Calculated properties

Q: What does B3LYP give for tetragonal RbSn2Br5 (space group I4/mcm) (on the r2SCAN+rVV10 structure)?
A: The computed direct band gap is 3.70 eV.
In the lab, it shows a band gap of 3.08 eV (powder, diffuse reflectance).

Q: What does PBE give for B27 TiSi?
A: The a is 6.534 angstrom, the unit-cell parameter b is 3.648 angstrom and the lattice constant c is 5.008 angstrom.
As measured, it has a = 6.55, b = 3.64, c = 4.99 Å (published cell of synthetic TiSi, on the paper's own axes).

Task: estimate the HSE06+D3 result for SrFe12O19 (space group P63/mmc) (remark: D3 may have made this false).
Answer: computed direct band gap 3.04 eV
In experiments on it, the smallest direct gap is 1.7 eV.

Task: estimate the optB86b-vdW result for TlCuSe2 (space group I-42d).
Answer: computed band gap 0.0 eV